DFT results

HSE gives ZnCd2C3N6 [No. 12] (P = 16 GPa) a volume per atom of 10.7 Å³/atom.
r²SCAN gives SnSe (stannous selenide) [No. 87] a volume per atom of 34.2 Å³/atom. Experiment gives SnSe (Fm-3m) a volume of 27.27 Å³/atom (diffraction).
GGA-PBEsol gives Sr3MgO [No. 221] a volume per atom of 28.7 Å³/atom.
r2SCAN+SOC gives Ag2ZnPbS4 [No. 82] a volume per atom of 23.7 Å³/atom.